Computed values

TaMn₂ Laves phase, +1.6% biaxial strain parallel to (0001), zero out-of-plane strain / CHGNet 0.3.0 (machine-learned potential) (remark: without LO-TO splitting) / highest phonon wavenumber at q = 0 (without LO–TO splitting) 192 cm⁻¹
tetragonal strontium magnesium molybdenum oxide, uniaxially strained by +1.2% along [100] / PBEsol (remark: without LO-TO splitting) / highest phonon wavenumber at q = 0 (without LO–TO splitting) 804 cm⁻¹
tetragonal copper zinc sulfide (CuZnS₂) in P-4m2, no. 115 / PBEsol (remark: without LO-TO splitting) / highest phonon wavenumber at q = 0 (without LO–TO splitting) 322 cm⁻¹
rhombohedral ordered AlAs₀.₅Sb₀.₅ in R3m, no. 160, +2.4% (10-10) biaxial strain / MACE-MPA-0+D3(BJ) (machine-learned potential) (remark: without LO-TO splitting) / highest phonon wavenumber at q = 0 (without LO–TO splitting) 332 cm⁻¹
fluorite-type lead difluoride / RPBE (remark: without LO-TO splitting) / highest phonon wavenumber at q = 0 (without LO–TO splitting) 228 cm⁻¹; vs measured: highest zone-centre phonon = 257 cm⁻¹ (300 K, Raman scattering)
tetragonal BaTiO3 in P4mm / LDA (remark: without LO-TO splitting) / highest phonon wavenumber at q = 0 (without LO–TO splitting) 507 cm⁻¹; vs measured: highest zone-centre phonon = 515 cm⁻¹ (single crystal, Raman)
rhombohedral ordered Si₀.₅Ge₀.₅ in R-3m, no. 166, uniaxially strained by +1% along [11-20] / PBE (remark: without LO-TO splitting) / highest phonon wavenumber at q = 0 (without LO–TO splitting) 464 cm⁻¹; vs measured: Si0.5Ge0.5 (diamond-type random alloy, Fd-3m): highest zone-centre phonon = 490 cm⁻¹ (film, 300 K, Raman scattering)
hexagonal InBN₂ in P-6m2, no. 187 / LDA (remark: without LO-TO splitting) / highest phonon wavenumber at q = 0 (without LO–TO splitting) 935 cm⁻¹
trigonal GeSbCl in P3m1, no. 156 / PBEsol (remark: without LO-TO splitting) / highest phonon wavenumber at q = 0 (without LO–TO splitting) 209 cm⁻¹
tetragonal ordered Sn₀.₁₂₅Si₀.₃₇₅Ge₀.₅ in I-42m, no. 121 / GFN1-xTB (tight binding) (remark: without LO-TO splitting) / highest phonon wavenumber at q = 0 (without LO–TO splitting) 353 cm⁻¹
rhombohedral Zr₂Ti₂CN₃ in R-3m, no. 166 / MACE-MPA-0 (machine-learned potential) (remark: without LO-TO splitting) / highest phonon wavenumber at q = 0 (without LO–TO splitting) 581 cm⁻¹
antifluorite dilithium oxide / rigid-ion Morse (force field) (remark: without LO-TO splitting) / highest phonon wavenumber at q = 0 (without LO–TO splitting) 561 cm⁻¹; vs measured: highest zone-centre phonon = 520 cm⁻¹ (antifluorite, powder, Raman spectroscopy)